Computed values

| compound | space group | case | theory | result | lab value |
|---|---|---|---|---|---|
| NbHfO4 | Pmn2_1 | - | GGA-PBE | ρ 7.438 g/cm3; average nearest-neighbor distance 2.053 angstrom; length of lattice vector a 3.121 angstrom; lattice parameter b 9.777 angstrom; lattice parameter c 4.908 angstrom; ⟨d⟩ from the Nb site to its 6 NNs 2.076 angstrom | - |
| FeEu3O | Pm-3m | (110) biaxial strain, ε = -1% | GGA-PBE | ρ 7.366 g/cm3; average nearest-neighbor distance 2.656 angstrom; min. Eu–1NN distance 2.445 angstrom; longest Eu–neighbour distance in the first coordination sphere 2.466 angstrom; out-of-plane strain ε⊥ for the (110) orientation 0.714 % | - |
| Ga2Zn2Ca | P4/nmm | - | GGA-PBE | ρ 5.278 g/cm3; average nearest-neighbor distance 2.673 angstrom; length of lattice vector a 4.197 angstrom; lattice parameter c 11.08 angstrom; ⟨d⟩ from the Ca site to its 16 NNs 3.346 angstrom | - |
| InSbSeTe2 | Cm | - | GGA-PBEsol | ρ 6.369 g/cm3; average nearest-neighbor distance 2.787 angstrom; length of lattice vector a 19.52 angstrom; lattice parameter b 4.252 angstrom; lattice parameter c 7.186 angstrom; β (conventional cell) 93.69 deg | - |
| BaSrTa2O6 | P4/mmm | - | GGA-PBE | ρ 8.273 g/cm3; average nearest-neighbor distance 2.207 angstrom; length of lattice vector a 4.093 angstrom; lattice parameter c 8.182 angstrom; ⟨d⟩ from the Ta site to its 6 NNs 2.046 angstrom | - |
| TaPb2TiO6 | Pmm2 | - | GGA-PBE | ρ 9.335 g/cm3; average nearest-neighbor distance 2.143 angstrom; length of lattice vector a 4.032 angstrom; lattice parameter b 8.087 angstrom; lattice parameter c 4.032 angstrom; ⟨d⟩ from the Ti site to its 6 NNs 2.020 angstrom | - |
| Nb5TaAs6 | P-6m2 | - | r²SCAN | ρ 8.629 g/cm3; average nearest-neighbor distance 2.626 angstrom; length of lattice vector a 3.425 angstrom; lattice parameter c 20.75 angstrom; ⟨d⟩ from the As site to its 6 NNs 2.626 angstrom | - |
| Ta2CrC2 | R-3m | - | GGA-PBEsol | ρ 12.57 g/cm3; average nearest-neighbor distance 2.112 angstrom; length of lattice vector a 3.093 angstrom; lattice parameter c 20.93 angstrom; ⟨d⟩ from the Cr site to its 6 NNs 2.101 angstrom | - |
| In3N2Sb | Imm2 | - | GGA-PBEsol | ρ 6.779 g/cm3; average nearest-neighbor distance 2.285 angstrom; length of lattice vector a 3.698 angstrom; lattice parameter b 11.70 angstrom; lattice parameter c 5.595 angstrom; ⟨d⟩ from the N site to its 4 NNs 2.193 angstrom | - |
| HgCsIBr2 | P4/mmm | - | r²SCAN | ρ 5.414 g/cm3; average nearest-neighbor distance 3.097 angstrom; length of lattice vector a 5.682 angstrom; lattice parameter c 5.893 angstrom; ⟨d⟩ from the Hg site to its 6 NNs 2.876 angstrom | - |
| ScGaO3 | I4/mcm | - | GGA-PBE | ρ 5.067 g/cm3; average nearest-neighbor distance 1.986 angstrom; length of lattice vector a 5.383 angstrom; lattice parameter c 7.359 angstrom; ⟨d⟩ from the Ga site to its 6 NNs 1.957 angstrom | - |
| Co3Pd3FeMn | Amm2 | - | GGA-PBEsol | ρ 10.02 g/cm3; average nearest-neighbor distance 2.533 angstrom; length of lattice vector a 3.713 angstrom; lattice parameter b 7.400 angstrom; lattice parameter c 7.321 angstrom; ⟨d⟩ from the Co site to its 12 NNs 2.605 angstrom | - |
| CuAuTi2Si4 | P-4m2 | - | GGA-PBEsol | ρ 6.862 g/cm3; average nearest-neighbor distance 2.570 angstrom; length of lattice vector a 3.622 angstrom; lattice parameter c 8.643 angstrom; ⟨d⟩ from the Ti site to its 12 NNs 2.758 angstrom | - |
| MgCu2-type Al2Sc | - | - | GGA-PBEsol | ρ 3.078 g/cm3; average nearest-neighbor distance 2.815 angstrom; length of lattice vector a 7.530 angstrom; ⟨d⟩ from the Sc site to its 16 NNs 3.156 angstrom | density 3.017 g/cm³ (X-ray density), a = 7.58 Å (powder XRD) |
| Li2Be2SiS | P4mm | - | GGA-PBE | ρ 1.870 g/cm3; average nearest-neighbor distance 2.374 angstrom; length of lattice vector a 3.664 angstrom; lattice parameter c 6.089 angstrom; ⟨d⟩ from the Si site to its 4 NNs 2.221 angstrom | - |
| Sb2AsPO8 | C2 | - | GGA-PBE | ρ 4.038 g/cm3; average nearest-neighbor distance 1.718 angstrom; length of lattice vector a 8.097 angstrom; lattice parameter b 5.879 angstrom; lattice parameter c 8.287 angstrom; β (conventional cell) 95.52 deg | - |
| Ge5S2Se3 | R-3m | - | GGA-PBE | ρ 5.101 g/cm3; average nearest-neighbor distance 2.779 angstrom; length of lattice vector a 3.940 angstrom; lattice parameter c 48.25 angstrom; ⟨d⟩ from the Ge site to its 6 NNs 2.786 angstrom | - |
| GeSc2Te4 | I-4m2 | - | GGA-PBE | ρ 5.462 g/cm3; average nearest-neighbor distance 2.911 angstrom; length of lattice vector a 5.909 angstrom; lattice parameter c 11.72 angstrom; ⟨d⟩ from the Sc site to its 6 NNs 2.938 angstrom | - |
| Pt2SSe3 | P2/m | - | PBE+D3(BJ) | ρ 9.489 g/cm3; average nearest-neighbor distance 2.468 angstrom; length of lattice vector a 4.811 angstrom; lattice parameter b 7.440 angstrom; lattice parameter c 6.446 angstrom; β (conventional cell) 90.39 deg | - |
| zinc-blende aluminum arsenide | F-43m | -1.2% [001] uniaxial strain | GGA-PBE | ρ 3.609 g/cm3; average nearest-neighbor distance 2.479 angstrom; min. As–1NN distance 2.479 angstrom; longest As–neighbour distance in the first coordination sphere 2.479 angstrom; mean transverse strain ε_trans 0.392 % | unstrained AlAs (cubic, F-43m): density 3.76 g/cm³ (300 K) |
| AsSb3Se2Te4 | R3m | - | PBE+D3(BJ) | ρ 6.468 g/cm3; average nearest-neighbor distance 2.908 angstrom; length of lattice vector a 4.137 angstrom; lattice parameter c 57.61 angstrom; ⟨d⟩ from the As site to its 6 NNs 2.915 angstrom | - |
| Nb4S3Te5 | Pm | - | r²SCAN+D3(BJ) | ρ 6.183 g/cm3; average nearest-neighbor distance 2.601 angstrom; length of lattice vector a 6.115 angstrom; lattice parameter b 3.551 angstrom; lattice parameter c 13.70 angstrom; β (conventional cell) 93.01 deg | - |
| ZrTiN2 | P-6m2 | - | GGA-PBEsol | ρ 6.574 g/cm3; average nearest-neighbor distance 2.175 angstrom; length of lattice vector a 3.046 angstrom; lattice parameter c 5.252 angstrom; ⟨d⟩ from the Ti site to its 6 NNs 2.154 angstrom | - |
| Al4SbAs3 | P-43m | (001) biaxial strain, ε = +0.75% | GGA-PBEsol | ρ 3.832 g/cm3; average nearest-neighbor distance 2.505 angstrom; min. As–1NN distance 2.489 angstrom; longest As–neighbour distance in the first coordination sphere 2.490 angstrom; out-of-plane strain ε⊥ for the (001) orientation -0.764 % | - |
| GaAlN2 | P4/mmm | - | GGA-PBEsol | ρ 5.834 g/cm3; average nearest-neighbor distance 2.070 angstrom | - |
| HfSi2GeO8 | Pm | - | GGA-PBEsol | ρ 4.329 g/cm3; average nearest-neighbor distance 1.722 angstrom; length of lattice vector a 5.453 angstrom; lattice parameter b 3.645 angstrom; lattice parameter c 8.402 angstrom; β (conventional cell) 91.38 deg | - |
| Al2InScO6 | R3 | - | GGA-PBE | ρ 4.856 g/cm3; average nearest-neighbor distance 1.944 angstrom; length of lattice vector a 5.105 angstrom; lattice parameter c 14.08 angstrom; ⟨d⟩ from the In site to its 6 NNs 2.223 angstrom | - |
| GaIn3Sb4 | Cm | - | GGA-PBE | ρ 5.368 g/cm3; average nearest-neighbor distance 2.786 angstrom; length of lattice vector a 17.12 angstrom; lattice parameter b 4.609 angstrom; lattice parameter c 7.975 angstrom; β (conventional cell) 117.7 deg | - |
| LaAlO3 | P3m1 | - | GGA-PBEsol | ρ 5.466 g/cm3; average nearest-neighbor distance 2.046 angstrom; length of lattice vector a 3.527 angstrom; lattice parameter c 6.032 angstrom; ⟨d⟩ from the Al site to its 4 NNs 1.972 angstrom | LaAlO3 (rhombohedral perovskite, R-3c): density 6.51 g/cm³ |
| B20 nickel monosilicide | - | (001) biaxial strain, ε = -0.8% | GGA-PBE | ρ 6.280 g/cm3; average nearest-neighbor distance 2.362 angstrom; min. Ni–1NN distance 2.362 angstrom; longest Ni–neighbour distance in the first coordination sphere 2.460 angstrom; out-of-plane strain ε⊥ for the (001) orientation 1.109 % | unstrained NiSi (B31 (MnP type), Pnma): density 5.86 g/cm³ |
| L12 TiPt3 | Pm-3m | +1.2% biaxial strain in the (001) plane | r²SCAN | ρ 17.20 g/cm3; average nearest-neighbor distance 2.774 angstrom; min. Ti–1NN distance 2.774 angstrom; longest Ti–neighbour distance in the first coordination sphere 2.808 angstrom; out-of-plane strain ε⊥ for the (001) orientation -1.290 % | - |
| berlinite (aluminum phosphate) | - | - | GGA-PBEsol | ρ 2.557 g/cm3; average nearest-neighbor distance 1.570 angstrom; length of lattice vector a 4.987 angstrom; lattice parameter c 11.03 angstrom; ⟨d⟩ from the Al site to its 4 NNs 1.746 angstrom | density 2.618 g/cm³ (berlinite, hexagonal, X-ray), a = 4.943, c = 10.948 Å (berlinite) |